DFT results

When unstrained BaCO3 (Pnma) is measured, the volume is 15.19 Å³/atom (diffraction). According to PBEsol, barium carbonate (BaCO3) in R3m (+4.5% [0001] uniaxial strain) has a mean atomic volume of 15.1 A^3/atom.
At the r2SCAN level, CdMgS2 in R3m (remark: doubtful: it includes the strain energy of another functional's geometry) shows a ΔEf of -1.22 eV per atom.
According to PBE, ZrSiC2 in R3m (+2.25% uniaxial strain along [0001]) has a directionally averaged hole effective mass (harmonic mean) of 0.751 m_0.
When unstrained B (β-rhombohedral, R-3m) is measured, the electron mass is 4.5 m_e. At the r2SCAN level, alpha-rhombohedral elemental boron (-2.4% biaxial (10-10) strain at constant perpendicular cell length) (remark: doubtful) shows a CBM effective mass of 1.15 m_0.
According to r2SCAN, HgMgS2 in P-4m2 has a ΔEf of -0.92 eV per atom.
According to PW91, AgAl in P3m1 (on the lattice of AgIn) (remark: doubtful) has a mean density of states in a window of roughly ±0.2 eV centred on EF of 0.382 states/eV per atom and an average vF of 8.194 10⁵ m/s.
At the EAM (force field) level, TaW2 in P-3m1 shows a mean atomic volume of 16.5 A^3/atom.
At the r2SCAN level, Al5MoTi2 in P4/mmm (remark: without LO-TO splitting) shows a top zone-centre optical mode of 355 1/cm.
In the lab, unstrained SiC (phase not stated) shows a static permittivity of 10 (at high frequency). At the PBEsol level, wurtzite carborundum (biaxial ε∥ = +3%, (0001) plane) shows a static relative permittivity of 10.9.
At the PBEsol level, L10 PdAg shows an incompressibility of 157 GPa.
Measurements on InP (F-43m) at ambient pressure find a hole mass of 0.56 m_e (300 K). According to WC, indium monophosphide (InP) (pressurized to 4 GPa) has a directionally averaged hole effective mass (harmonic mean) of 0.145 m_0.
According to PBEsol, gray antimony (Sb) (pressurized to 1 GPa) (remark: doubtful) has a mean density of states in a window of roughly ±0.2 eV centred on EF of 0.103 states/eV per atom.
At the PET-OMAD-S (machine-learned potential) level, Al2InN3 in P3m1 shows a Voigt–Reuss–Hill shear modulus of 83.06 GPa, a Hill-averaged Young's modulus of 214.2 GPa, an elastic stiffness coefficient c11 of 295.1 GPa, an elastic stiffness coefficient c12 of 109.2 GPa, an elastic stiffness coefficient c13 of 87.89 GPa and an elastic stiffness coefficient c33 of 370.5 GPa.
Experimentally, unstrained SnO2 (rutile, P42/mnm) has a highest zone-centre phonon of 782 cm⁻¹ (single crystal, B2g, Raman active). At the PBEsol level, rutile tin(IV) oxide (biaxial ε∥ = -3%, (001) plane) (remark: without LO-TO splitting) shows a top zone-centre optical mode of 784 1/cm.
At the r2SCAN level, delta-Al3Ni2 in P-3m1 (+3% uniaxial strain along [0001]) shows a mean atomic volume of 13.8 A^3/atom.
At the PBE level, ScIn2N3 in P-3m1 (remark: without LO-TO splitting) shows a top zone-centre optical mode of 569 1/cm.